Calculated properties

Hf3Nb5Ru4 (space group #139), +1% uniaxial strain along [001] by r²SCAN => lattice parameter along the a axis 4.492 Å, length of lattice vector c 20.63 Å, density ρ 11.20 g cm⁻³, mean nearest-neighbor separation 2.794 Å, distance from niobium to the closest atom in its first coordination shell 2.750 Å, largest Nb–ligand distance in the first coordination shell 3.223 Å
Sc3PdAg2 (space group #123) by TM => average DOS within approximately ±0.2 eV of the Fermi level 0.796 states/eV per atom
SnGe7 (space group #121) by PET-OMat-S (machine-learned potential) (remark: doubtful: the cell and its end members may not have kept one structure) => enthalpy of mixing ΔH_mix with respect to pure I41/amd tin and I41/amd germanium 7.107 meV atom⁻¹
B20 RuSi, +1.5% biaxial strain in the (001) plane by mTASK => calculated direct band gap 0.462 eV; vs observed: unstrained RuSi (P213): band gap = 0.26 eV (electrical transport)
HfNiP (space group P-6m2), +2.4% biaxial strain in the (0001) plane, other dimensions held by r²SCAN => lowest q = 0 optical phonon frequency ν_opt (minus sign if imaginary) 119.2 cm⁻¹
Sr2HfPtO6 (space group #12), +3% biaxial strain in the (001) plane by SOGGA11-X => calculated bandgap energy 5.69 eV
Al2GeO5 (space group Cmcm) by B3LYP => calculated bandgap energy 6.31 eV
Ga3NPAs (space group P3m1) by LDA => average DOS within approximately ±0.2 eV of the Fermi level 0.089 states/eV per atom
InGa2Al3As4Sb2 (space group #8), +3% uniaxial strain along [100] by HSE06 => calculated bandgap energy 0.71 eV
IrC (space group P63/mmc) by WC => average DOS within approximately ±0.2 eV of the Fermi level 0.787 states/eV per atom, average vF 3.533 10⁵ m/s
L11 PtCu, +1.5% biaxial strain in the (11-20) plane by r²SCAN => average DOS within approximately ±0.2 eV of the Fermi level 0.399 states/eV per atom, average vF 8.004 10⁵ m/s, ΔE vs. the undeformed cell 7.101 meV atom⁻¹, mean in-plane normal stress in the tension-positive convention 5.419 GPa
Zr2CN (space group #58) by GGA-PBEsol => volume per atom 12.3 Å³ per atom